HfZr<sub>3</sub>B<sub>4</sub> in Cm | r2SCAN | volume per atom 13.4 Å3/atom
NiSi in P6<sub>3</sub>/mmc | PET-OMat-S (machine-learned potential) | volume per atom 12.8 Å3/atom; vs measured: NiSi (Pnma): volume = 12.09 Å³/atom (diffraction)
La₂TeSeS in P2/m, no. 10 | r2SCAN+D3(BJ) | volume per atom 33.9 Å3/atom
Au2Al2SSe3 in C2 | LDA | volume per atom 21.9 Å3/atom
Li2AlIrO4 in P2/m | r2SCAN | volume per atom 8.9 Å3/atom
Ti<sub>2</sub>HfNi in P4/mmm | mBEEF | volume per atom 16.0 Å3/atom
BeCuSb in R-3m | PET-OMAD-S (machine-learned potential) | volume per atom 16.6 Å3/atom
GaTaO<sub>4</sub> in Cmmm | vdW-DF2 | volume per atom 11.8 Å3/atom
KTlS in P3m1 | SevenNet-0 (machine-learned potential) | volume per atom 37.9 Å3/atom
NbF<sub>2</sub>Cl<sub>2</sub> in P2/c, at 4.5 GPa | rVV10 | volume per atom 17.4 Å3/atom
Li3As in Fm-3m | rMS-RPBEl | volume per atom 14.7 Å3/atom; vs measured: Li3As (P63/mmc): volume = 16.27 Å³/atom (diffraction)
Sn2Se5 in C2/m | r2SCAN | volume per atom 30.3 Å3/atom
LiMgLaPd<sub>2</sub> in I-4m2, +1.6% uniaxial strain along [100] | PET-OMAD-S (machine-learned potential) | volume per atom 19.8 Å3/atom
BeCd<sub>3</sub>Te<sub>4</sub> in R3m | PBEsol | volume per atom 31.1 Å3/atom
Ga5Al2P3Sb4 in R3m, +3% biaxial strain in the (0001) plane | PET-OMAD-S (machine-learned potential) | volume per atom 25.9 Å3/atom
Mg<sub>6</sub>Ga<sub>3</sub>Si<sub>2</sub>Ge in C2, -0.8% biaxial strain in the (001) plane | r2SCAN | volume per atom 19.1 Å3/atom
Zn<sub>2</sub>Ge<sub>2</sub>P<sub>3</sub>Sb in C2 | HSE06 | volume per atom 22.0 Å3/atom
Sc<sub>2</sub>Se in P-3m1 | MACE-MPA-0 (machine-learned potential) | volume per atom 22.9 Å3/atom
Fr2NbSeCl5 in I4mm | r2SCAN | volume per atom 33.6 Å3/atom
InBrCl2 in P1 | rVV10 | volume per atom 28.5 Å3/atom
BiSb<sub>3</sub>SeTe<sub>5</sub> in R3m | r2SCAN+D3(BJ)-ATM | volume per atom 32.6 Å3/atom
LiNbO3-type ZnGeO<sub>3</sub> in R3c | BEEF-vdW | volume per atom 10.0 Å3/atom
AgCuAl<sub>2</sub>S<sub>4</sub> in I-42m | HSE06 | volume per atom 19.9 Å3/atom
Pd<sub>6</sub>GeSi<sub>2</sub> in P-62m | HSE06 | volume per atom 14.3 Å3/atom
InAl<sub>2</sub>AsSb<sub>2</sub> in P3m1 | HSE06 | volume per atom 29.0 Å3/atom
Ga<sub>5</sub>AlN<sub>4</sub>As<sub>2</sub> in P3m1 | HSE12+SOC | volume per atom 15.0 Å3/atom
Zr2SiGe in Pmn21 | HSE06 | volume per atom 18.0 Å3/atom
TaInS<sub>2</sub> in P-6m2, +1.2% uniaxial strain along [0001] | PET-OMAD-S (machine-learned potential) | volume per atom 20.3 Å3/atom
Sr<sub>2</sub>CoAuP in P4/mmm | r2SCAN-L | volume per atom 27.4 Å3/atom
YMoN<sub>3</sub> in Cmcm | PBEsol | volume per atom 13.2 Å3/atom
MgSiPAs in I2<sub>1</sub>2<sub>1</sub>2<sub>1</sub> | BEEF-vdW | volume per atom 22.6 Å3/atom
TiPb<sub>2</sub>S<sub>3</sub>Se<sub>3</sub> in P3m1 | vdW-DF3-opt1 | volume per atom 23.2 Å3/atom